Calculated properties

PET-OMat-S+D3(BJ) (machine-learned potential) gives W4S7Se (P3m1) a V/N of 17.9 Å³/atom.
WC predicts that HfMoCN (P3m1) has a V/N of 10.8 Å³/atom.
MACE-MPA-0 (machine-learned potential) predicts that BiSbSe3 (R3m) (at 2 GPa) has a V/N of 25.9 Å³/atom.
DFT-PBE gives SnI2 (P42/mnm) a V/N of 45.5 Å³/atom.
PET-MAD-S 1.6+D3(BJ) (machine-learned potential) gives Mo4S7Se (Pm) (-4.5% (001) biaxial strain) a V/N of 16.9 Å³/atom.
DFT-r2SCAN predicts that BaCa2Ti3O9 (Cmmm) (at 4.5 GPa) has a V/N of 11.6 Å³/atom.
PET-MAD-S 1.6 (machine-learned potential) gives MgZnO2 (P3m1) (+2% (0001) biaxial strain) a V/N of 11.9 Å³/atom.
SevenNet-l3i5 (machine-learned potential) predicts that PtCu4 (R-3m) (+1% (0001) biaxial strain) has a V/N of 13.1 Å³/atom.
DFT-PBEsol predicts that InGaAl2SbAs3 (Amm2) has a V/N of 25.6 Å³/atom.
DFT-PBE predicts that In2GaAlN4 (Cm) (+2% (001) biaxial strain) has a V/N of 13.8 Å³/atom.
DFT-PBEsol predicts that Mn2CoAu (P4/mmm) (remark: not the ground state) has a V/N of 13.6 Å³/atom.
DFT-PBEsol gives KAlHf2O6 (Amm2) a V/N of 17.7 Å³/atom.
MACE-MPA-0 (machine-learned potential) predicts that HfGeO4 (P-4m2) has a V/N of 10.8 Å³/atom. When HfGeO4 (I41/a) is measured, the volume is 10.34 Å³/atom (diffraction).
RPBE predicts that c-Si has a V/N of 20.9 Å³/atom. Experiment gives it a volume of 20.02 Å³/atom (300 K, diffraction).
MACE-MPA-0 (machine-learned potential) predicts that NiPdRh4S8 (F-43m) (P = 3 GPa) has a V/N of 16.6 Å³/atom.
PET-OMat-S (machine-learned potential) gives TaCuAl2 (I4/mmm) a V/N of 15.5 Å³/atom.
DFT-r2SCAN gives Hg4SSeTe2 (P3m1) (uniaxially strained by +0.8% along [0001]) a V/N of 31.8 Å³/atom.
PBE+U predicts that V2RhO5 (Cmcm) has a V/N of 12.0 Å³/atom.
DFT-PBEsol gives B20 MnSi a V/N of 11.2 Å³/atom. When it is measured, the volume is 11.82 Å³/atom (diffraction).
MACE-MPA-0+D3(BJ) (machine-learned potential) predicts that B3 AlP has a V/N of 20.1 Å³/atom.
DFT-PBE predicts that TaHf2VC2 (Cm) has a V/N of 14.5 Å³/atom.
DFT (LDA) gives Cs3Bi (Fm-3m) (at 2 GPa) a V/N of 40.0 Å³/atom.
DFT-PBEsol gives BaPbSO6 (F-43m) a V/N of 15.2 Å³/atom.
DFT-r2SCAN gives PdNiGeSi (Pm) a V/N of 14.0 Å³/atom.